Simulation summary

compound; space group; system; theory; result; experimental value
trigonal Mg₂Y₃Sn; P3̄m1, No. 164; using the Mg₂Y₃Al cell parameters; DFT-r2SCAN; "elastic constant C33 133.4 GPa; elastic constant C44 28.83 GPa; Poisson's ratio (Hill average) 0.265; longitudinal speed of sound in a polycrystal 4.712 km/s; transverse speed of sound in a polycrystal 2.663 km/s; elastic Debye temperature 297.8 K"; -
tetragonal Hg₂GeTe₄; I4̄2m, No. 121; -; evGW0@r2SCAN; calculated band gap 1.32 eV; Hg2GeTe4 (I-4): band gap = 0.4 eV (polycrystal, Goldsmid-Sharp estimate from the measured Seebeck maximum)